Computed values

VSn2S6 (P-3m1), -1% uniaxial strain along [11-20] by PBE+D3(BJ) -> lattice constant a 3.544 Å, lattice constant c 17.05 Å, density 4.329 g/cm³, mean distance to the nearest neighbour 2.502 Å, shortest distance from S to its first shell of neighbours 2.417 Å, longest distance from S to its first shell of neighbours 2.554 Å
Co5Cu (P-6m2, hexagonal), biaxially strained by -3% in the (0001) plane by DFT (PBE) -> lattice constant a 2.422 Å, lattice constant c 12.47 Å, density 9.393 g/cm³, mean distance to the nearest neighbour 2.422 Å, shortest distance from Co to its first shell of neighbours 2.422 Å, longest distance from Co to its first shell of neighbours 2.583 Å
theta-Al2O3, biaxially strained by +1% in the (001) plane by DFT (PBE) -> lattice constant a 12.05 Å, lattice constant b 2.971 Å, lattice constant c 5.647 Å, density 3.456 g/cm³, mean distance to the nearest neighbour 1.807 Å, shortest distance from O to its first shell of neighbours 1.771 Å [expt.: Al2O3 (C2/m): a = 11.795, b = 2.91, c = 5.621 Å (powder, diffraction structure refinement, on the paper's own axes); unstrained Al2O3 (θ, C2/m): density = 3600 kg/m³ (approximate value)]
TaNb2V2N5 (R3m, rhombohedral), P = 4 GPa by DFT (PBE) -> lattice constant a 3.033 Å, lattice constant c 37.22 Å, density 9.051 g/cm³, mean distance to the nearest neighbour 2.131 Å
Ag2GaVTe4 (I-4, tetragonal), ε_[001] = +3%, uniaxial by DFT-LDA -> lattice constant a 6.072 Å, lattice constant c 12.48 Å, density 6.111 g/cm³, mean distance to the nearest neighbour 2.617 Å, shortest distance from V to its first shell of neighbours 2.578 Å, longest distance from V to its first shell of neighbours 2.578 Å
ScSr2VO6 (P4/mmm) by DFT (PBE) -> lattice constant a 4.014 Å, lattice constant c 7.915 Å, density 4.780 g/cm³, mean distance to the nearest neighbour 2.098 Å
KSn3P3 (Pnma) by DFT (PBE) -> lattice constant a 10.36 Å, lattice constant b 4.006 Å, lattice constant c 19.88 Å, density 3.931 g/cm³, mean distance to the nearest neighbour 2.680 Å, shortest distance from K to its first shell of neighbours 3.328 Å
TiSiC2 (P3m1) by DFT (PBE) -> lattice constant a 3.199 Å, lattice constant c 15.98 Å, density 3.515 g/cm³, mean distance to the nearest neighbour 1.948 Å